DFT results

Formula; Symmetry; System; Theory; Remark; Computed band gap [eV]; observed
indium aluminum oxide (In6Al2O); Fm-3m; -; HSE06; -; 0.0; -
hafnium cobalt germanide (HfCo4Ge6); I-42m; +1% [110] uniaxial strain, lateral dimensions fixed; vdW-DF2; -; 0.0; -
gallium arsenide (GaAs5); Cc; under 6 GPa; HSE12s; -; 0.0; -
MnRh5Ga6 intermetallic; Immm; -; HSE03; -; 0.0; -
scandium indium sulfide (ScInS2); P63/mmc; -; DD-r²SCANH+SOC; -; 1.1; -
BaPtIrGe2; I-4m2; -; MS0; -; 0.0; -
calcium vanadium oxide (CaV4O10); Pmm2; spins antiparallel between neighbouring (100) planes; vdW-DF2; -; 0.0; -
Y4Co3Zn intermetallic; Pmm2; -; r2SCAN; doubtful: it relaxed to a cell whose proportions differ from the given one's by over 8%; 0.0; -
Cs4RbAuO2Se; P4/mmm; -; RS-DDH; -; 3.2; -
2H-silicon; -; -3.6% equibiaxial strain in (11-20); HSE06; doubtful: so small a gap may close between the k-points; 0.1; unstrained Si (4-layer polytype, P63/mmc): band gap = 1.2 eV (optical transmission)
Ba2Mg6Si2Ge; Cm; -; HSE06; -; 0.0; -
ordered Mg0.25Cd0.25Hg0.5Se; P3m1; -1% equibiaxial strain in (0001); r2SCAN; doubtful: the gap is so narrow that the bands may be crossed or inverted; 0.1; -
Mg5HgSTe5; Pmm2; cell parameters taken from Cd5HgSTe5; HSE06; -; 1.9; -
Ta4Mn intermetallic; I4/m; -; OFR2; -; 0.0; -
CuAlSTe; C2; -; r2SCAN; -; 1.2; -
barium gold germanide (BaAu2Ge); P63/mmc; cell parameters taken from BaNi2Ge; HSE06; -; 0.0; -